Simulation summary

* FePd3 in Fm-3m: MEAM (force field) mean atomic volume 14 A^3/atom
* Nb2Hf3Ti2C7 in Imm2: rSCAN mean atomic volume 11 A^3/atom
* CoRh in P6_3/mmc: PBEsol mean atomic volume 12 A^3/atom
* W7Mo in C2/m: GFN1-xTB (tight binding) mean atomic volume 17 A^3/atom
* Mo4S7Se in Pm: GFN1-xTB (tight binding) (remark: doubtful: it relaxed to a cell whose proportions differ from the given one's by over 8%) mean atomic volume 18 A^3/atom
* Ir2TiZn in Fm-3m, -0.8% biaxial strain in the (111) plane: PET-OMAD-S (machine-learned potential) mean atomic volume 14 A^3/atom
* GeScInTe4 in F222: PET-MAD-S 1.6 (machine-learned potential) mean atomic volume 30 A^3/atom
* Y2Sc3N5 in R-3m, -0.5% biaxial strain in the (0001) plane: PET-OMat-S+D3(BJ) (machine-learned potential) mean atomic volume 12 A^3/atom
* Al2Cu in I4/mmm, -1% uniaxial strain along [100]: EAM (force field) mean atomic volume 13 A^3/atom; vs expt.: unstrained Al2Cu (I4/mcm): volume 14.96 Å³/atom (diffraction)
* Y3Si6N11 in P4bm, at 4.5 GPa: GFN1-xTB (tight binding) mean atomic volume 12 A^3/atom
* Mo2ZrN3 in Immm: PET-OMat-S (machine-learned potential) mean atomic volume 11 A^3/atom
* yttrium oxytelluride in I4/mmm: r²SCAN mean atomic volume 19 A^3/atom